MoWSi4 in P4/nmm | v2-sregTM | calculated bandgap energy: 0.00 eV
tetragonal CaCo2Ge2 in I4/mmm | DFT (PBEsol) | density: 6.439 g/cc | mean nearest-neighbor separation: 2.458 Å | a-axis length: 3.915 Å | unit-cell edge length c: 10.20 Å | mean distance between the calcium site and the 16 closest atoms: 3.145 Å [experimental value: a = 4, c = 10.33 Å]
orthorhombic CsPbBr3 in Pnma, +1% uniaxial strain along [001] | DFT (PBEsol) | calculated bandgap energy: 2.78 eV
hexagonal CTi in P-6m2 | RPA@r²SCAN | total energy with respect to the NaCl-type structure: 705.6 meV/atom
tetragonal Ag3AlPd4 in I4/mmm | MACE-MPA-0 (machine-learned potential) | bulk modulus K: 122 GPa
trigonal Ag3In2 in P-3m1 | DFT (PBEsol) | lowest ω_opt(Γ) (< 0 if imaginary): 55.31 cm^-1
monoclinic Mg5S2SeTe2 in C2/m | r2SCAN meta-GGA | volume per atom: 21.6 Å³ per atom
trigonal Al4As3Ga2P3 in P3m1 | r2SCAN meta-GGA | electron effective mass: 0.30 m_e
Ba2SrTi3O9 in Amm2, -1.5% biaxial strain in the (010) plane | rigid-ion Morse (force field) (remark: doubtful) | volume per atom: 12.3 Å³ per atom
triclinic AlFe3InSi3 in P-1 | HSE06 hybrid DFT | calculated bandgap energy: 0.87 eV
hexagonal Ba5CdGa5 in P-6m2 | AM05 | density of electronic states g(E) within roughly 0.4 eV on either side of the Fermi level: 0.603 states/eV per atom
Hg2TlAlCl4 in Cm | DFT-LDA | electron effective mass: 0.68 m_e
UCoGa5 in P4/mmm, +3% uniaxial strain along [001] | HSE06 hybrid DFT | calculated bandgap energy: 0.00 eV [experimental value: unstrained UCoGa5 (P4/mmm): band gap 0 eV (a metal, no gap)]
tetragonal Ag2GaPd4Zn in P4/mmm | PET-MAD-S 1.6 (machine-learned potential) (remark: without LO-TO splitting) | highest optical phonon frequency at Γ: 225 cm^-1
GdCu2Ge2 in I4/mmm | PBEsol+SOC | net spin moment: 1.38 μB per atom
cubic Co2IrNb in Fm-3m, at the lattice parameters of NbCo2Al | WC | density of electronic states g(E) within roughly 0.2 eV on either side of the Fermi level: 2.057 states/eV per atom | mean Fermi speed: 1.747 10⁵ m/s | DOS spin polarization near EF: -64.08 % | highest spin moment of any atom: 1.000 μ_B
monoclinic HfSe8TaZr2 in P2/m, +0.8% strain applied along the [100] axis | r²SCAN+D3(BJ) | a-axis length: 6.457 Å | b: 3.684 Å | unit-cell edge length c: 12.37 Å | density: 6.621 g/cc | mean nearest-neighbor separation: 2.642 Å | minimum distance from Se to its nearest neighbors: 2.611 Å
monoclinic InSbSn in Cm | PET-MAD-S 1.6 (machine-learned potential) | formation energy: 0.03 eV atom⁻¹
Zr7C3N4 in R-3m | PET-MAD-S 1.6 (machine-learned potential) | formation energy: -1.63 eV atom⁻¹
monoclinic CdMnSe2 in Cm, (001)-plane biaxial strain: -1.6% | DFT-LDA | electron effective mass: 0.13 m_e
Ca4Al4P4CN3 in I4mm, on the lattice of Ca4Fe4P4CN3 | HSE06 hybrid DFT | density of electronic states g(E) within roughly 0.4 eV on either side of the Fermi level: 0.207 states/eV per atom
hexagonal Au3Cu in P6_3/mmc | WC | volume per atom: 16.0 Å³ per atom [experimental value: Au3Cu (Pm-3m): volume 15.58 Å³/atom (diffraction)]
cubic FeNb6Ru in Pm-3 | r2SCAN meta-GGA | volume per atom: 16.6 Å³ per atom
PPbF7 in P-1 | GW (G0W0 from PBEsol) | calculated direct band gap: 8.492 eV
rhombohedral Bi3KMg4 in R-3m | DFT (PBEsol) | volume per atom: 31.7 Å³ per atom
Pt2Sn3 in P21/m | DFT-LDA (remark: doubtful: it includes the strain energy of another functional's geometry) | E − E(P63/mmc): 84.21 meV/atom
tetragonal As2Ga3N in I-4m2, (001)-plane biaxial strain: +0.8% | DFT (PBEsol) | strain energy Es: 1.027 meV/atom | avg. in-plane stress (+ = tension): 1.132 GPa
tetragonal Hg4PbSe5 in I-4m2 | AM05 | volume per atom: 30.7 Å³ per atom
Mg2LaTaO6 in R-3, +2% uniaxial strain along [11-20] | DFT (PBEsol) | electron effective mass: 0.94 m_e
rhombohedral Br3InK in R-3 | DFT (PBEsol) | volume per atom: 35.1 Å³ per atom
tetragonal Al4Ga2P3Sb3 in P-4m2, P-4m2 atomic arrangement with 22% mixed pairs | HSE06 hybrid DFT | calculated direct band gap: 1.104 eV
orthorhombic Cu3Ni3V2 in Pmmm | PBEsol+SOC | net spin moment: 0.62 μB per atom